DFT results

## LiBe4P3 [Cm], (010) surface
DFT (r2SCAN) results
γ_surf: 0.68 J m⁻²

## NaAgSe [P4/nmm]
DFT (r2SCAN) results
V/N: 21.7 Å3/atom

## triclinic GdMo₁₆O₄₄ [#1]
r2SCAN+U results
bulk elastic modulus: 36 GPa

## monoclinic Fe₂O₃·2H₂O [#5]
r2SCAN+U+rVV10 results
modulus of rigidity: 19 GPa
elastic modulus (E): 53 GPa

## tetragonal niobium dinitride (NbN₂) [#123]
DFT (r2SCAN) results
mass density: 5.66 g cm⁻³
energy relative to the most stable decomposition products: 161 meV per atom
cohesive energy per atom: 6.13 eV atom⁻¹
N(E_F): 0.37 per eV per atom

## hexagonal CoFeF₆ [#175]
r2SCAN+U results
formation energy per atom: -2.36 eV atom⁻¹

## Sr2Al2SiO7 [P-421m]
DFT (r2SCAN) results
total magnetic moment per atom: 0.00 μB per atom

## monoclinic Ti₂RuO₇ [#14]
r2SCAN+rVV10 results
V/N: 10.5 Å3/atom

## orthorhombic Y₂VTe₅ [#57]
r2SCAN+rVV10 results
max. atomic moment: 2.33 Bohr magnetons
J_s: 0.00 T
magnitude of the spin polarisation of the Fermi-level density of states: 0.00 %
E(lowest non-FM order) − E(FM): -28 meV per magnetic atom

## PON [Pnma]
DFT (r2SCAN) results
V/N: 8.8 Å3/atom

## tetragonal TiNi₄P₂ [#136]
DFT (r2SCAN) results
mass density: 7.10 g cm⁻³
energy relative to the most stable decomposition products: 14 meV per atom
cohesive energy per atom: 5.01 eV atom⁻¹
N(E_F): 0.73 per eV per atom

## rhombohedral GdGaO₂ [#166]
DFT (r2SCAN) results
remark: the magnetic order is undecided
total magnetic moment per atom: 0.00 μB per atom

## monoclinic magnesium aluminate (MgAl₂O₄) [#12]
DFT (r2SCAN) results
total magnetic moment per atom: 0.00 μB per atom

## NaAgF2 [P3m1]
DFT (r2SCAN) results
total magnetic moment per atom: 0.00 μB per atom

## rhombohedral Bi₂Sb₂S₃ [#166]
r2SCAN+D4 results
V/N: 28.0 Å3/atom

## orthorhombic BaInNb₂N₅ [#63]
DFT (r2SCAN) results
formation energy per atom: -0.81 eV atom⁻¹

## rock-salt ZnO [Fm-3m]
DFT (r2SCAN) results
bulk elastic modulus: 193 GPa
experiment: bulk modulus 202.5 GPa (powder, 300 K, high-pressure X-ray diffraction)

## triclinic Cu₂SeO₆ [#2]
r2SCAN+U results
theoretical minimum direct energy gap: 1.48 eV

## Ba3Bi4 [C2/m], no spin
DFT (r2SCAN) results
formation energy per atom: -0.96 eV atom⁻¹

## WReC2 [Imm2]
the RPA on the bulk modulus (on r2SCAN's orbitals) results
B_0 (RPA): 411 GPa

## tetragonal ScTiSbO₆ [#102]
r2SCAN+rVV10 results
theoretical minimum direct energy gap: 2.39 eV

## Bi2CoTe5 [P-3]
r2SCAN+rVV10 results
V/N: 31.5 Å3/atom

## orthorhombic Sr₃ZrO₅ [#71]
DFT (r2SCAN) results
total magnetic moment per atom: 0.00 μB per atom

## orthorhombic Y₂MoO₅ [#62]
DFT (r2SCAN) results
formation energy per atom: -3.11 eV atom⁻¹